First-principles data

| crystal | symmetry | system | experiment | functional | remark | result |
|---|---|---|---|---|---|---|
| orthorhombic Zr2Ni2In(110) | Cmmm, No. 65 | slab thickness = 3.8 Å | - | PBEsol | doubtful | density of states within about 0.2 eV of the Fermi level 1.384 states/eV per atom |
| orthorhombic ZnIn11As10Sb2 | Fmm2, No. 42 | - | - | HSE06 | - | theoretical widest gap near the Fermi level 0.254 eV; theoretical gap between filled and empty levels 0.000 eV |
| orthorhombic Zr3Ti5N8 | F222, No. 22 | P on the N site (site 2 of 5), site fraction 1/16 | - | PBEsol | - | substitution energy 3.68 eV |
| tetragonal BaMg2AgGa | I4mm, No. 107 | neutral antisite Ag on the Ga sublattice, 25-atom host supercell | - | r²SCAN | - | density of states within about 0.4 eV of the Fermi level 0.615 states/eV per atom |
| orthorhombic HfAs | Cmcm, No. 63 | - | - | r²SCAN | - | formation energy -1.07 eV/atom |
| rhombohedral silver indium selenide | R-3m, No. 166 | Pt on the In site, site fraction 1/7 | - | PBEsol | - | substitution energy 0.33 eV |
| rhombohedral Li2OsCl6 | R-3, No. 148 | Ta on the Os site, site fraction 1/4 | - | rVV10 | - | density of states within about 0.4 eV of the Fermi level 0.374 states/eV per atom; spin polarisation near the Fermi level -81.50 %; net spin moment of the cell 5 μB; largest spin moment on one atom 1.102 μB |
| trigonal Ca2SF2 | P-3m1, No. 164 | - | - | LDA | doubtful: it includes the strain energy of another functional's geometry | formation energy -3.41 eV/atom |
| orthorhombic In5GaP4Sb2 | C222, No. 21 | neutral P interstitial, 24-atom host supercell | - | LDA | - | theoretical gap between filled and empty levels 0.000 eV |
| monoclinic Sc3Se2S2(001) | C2/m, No. 12 | slab thickness = 12.8 Å | - | r²SCAN | - | density of states within about 0.2 eV of the Fermi level 0.303 states/eV per atom |
| rhombohedral LaScBi2O6 | R3, No. 146 | N on the O site (site 2 of 2), site fraction 1/24 | - | r²SCAN | doubtful: the cell isn't fully relaxed | net spin moment of the cell 1 μB; largest spin moment on one atom 0.592 μB |
| monoclinic SrMgZnAuGa2 | C2/m, No. 12 | - | - | r²SCAN | - | density of states within about 0.4 eV of the Fermi level 0.333 states/eV per atom; energy of mixing from SrMgZn2Ga2 and SrMgAu2Ga2 in the P-3m1 structure 0.040 meV/atom |
| columbite titanium dioxide | - | Lu on the Ti site, site fraction 1/16 | TiO2 (Pbcn): band gap 3.18 eV (powder, nanostructure, valence-loss EELS and UV-VIS diffuse reflectance) | DD-r2SCANH | - | theoretical widest gap near the Fermi level 3.875 eV; theoretical gap between filled and empty levels 0.000 eV |
| monoclinic Hf5FeSb2 | C2/c, No. 15 | Mo on the Fe site, site fraction 1/4 | - | r²SCAN | - | substitution energy 0.33 eV |
| tetragonal Co4CuGa5 | P4/mmm, No. 123 | - | - | PBEsol | - | elastic constant C13 153.8 GPa; elastic constant C33 216.8 GPa; elastic constant C44 104.8 GPa; largest spin moment on one atom 0.307 μB; Poisson's ratio (Hill average) 0.329; longitudinal speed of sound in a polycrystal 5.394 km/s |
| hexagonal Hf5Ge3 | P6_3/mcm, No. 193 | Pb on the Hf site (8-fold site), site fraction 1/20 | - | PET-OMat-S (machine-learned potential) | - | substitution energy 3.10 eV |